{"formula": "SrP", "sg": "P-62m", "xc": "HSE06 hybrid DFT", "computed band gap [eV]": 1.14}
{"formula": "Sn2La2O7", "sg": "Fd-3m, No. 227", "experiment": "band gap = 4.5 eV (pyrochlore)", "xc": "HSEsol", "computed band gap [eV]": 4.59}
{"formula": "MgLa2O2Se2", "sg": "Ibam, No. 72", "xc": "DD-RSH-CAM with spin-orbit coupling", "computed band gap [eV]": 4.44}
{"formula": "Ag4SiO4", "sg": "P4_2/n, No. 86", "xc": "G0W0 with spin-orbit coupling", "computed band gap [eV]": 2.00}
{"formula": "Al7AuCd16Ag8O32", "sg": "C2, No. 5", "xc": "r2SCAN meta-GGA", "computed band gap [eV]": 0.12}
{"formula": "InS2H", "sg": "Pmn2_1, No. 31", "xc": "HSE06 hybrid DFT", "computed band gap [eV]": 2.01}
{"formula": "Mg2Ge3O8", "sg": "C2/m, No. 12", "xc": "DD-RSH-CAM with spin-orbit coupling", "computed band gap [eV]": 7.21}
{"formula": "InOsO4", "sg": "P21/c", "xc": "HSE06 hybrid DFT", "computed band gap [eV]": 1.71}
{"formula": "AuAsO4", "sg": "C2/c, No. 15", "xc": "DD-r²SCANH with spin-orbit coupling", "computed band gap [eV]": 4.80}
{"formula": "VZrO4", "sg": "P2/c, No. 13", "xc": "HSE06 hybrid DFT", "computed band gap [eV]": 2.93}
{"formula": "BaCa2MgSi2O8", "sg": "P-3", "xc": "HSE06 hybrid DFT", "computed band gap [eV]": 6.95}
{"formula": "monoclinic Cu2SiS3", "experiment": "band gap = 2.56 eV (powder)", "xc": "HSE06 hybrid DFT", "computed band gap [eV]": 2.53}